First-principles data

Crystal & Symmetry & Theory & Result & lab value \\
\hline
Fe$_4$GdSi$_4$ & No. 129 & r2SCAN & Young's modulus 269 GPa & - \\
FeF$_2$ & No. 162 & r²SCAN+U & computed band gap 2.68 eV & - \\
CaBN & No. 63 & r2SCAN & net magnetization 0.00 μB per atom & - \\
AgI & No. 185 & r²SCAN+rVV10 & V/N 32.8 Å³ per atom & AgI (P6mm): volume 34.45 Å³/atom (diffraction) \\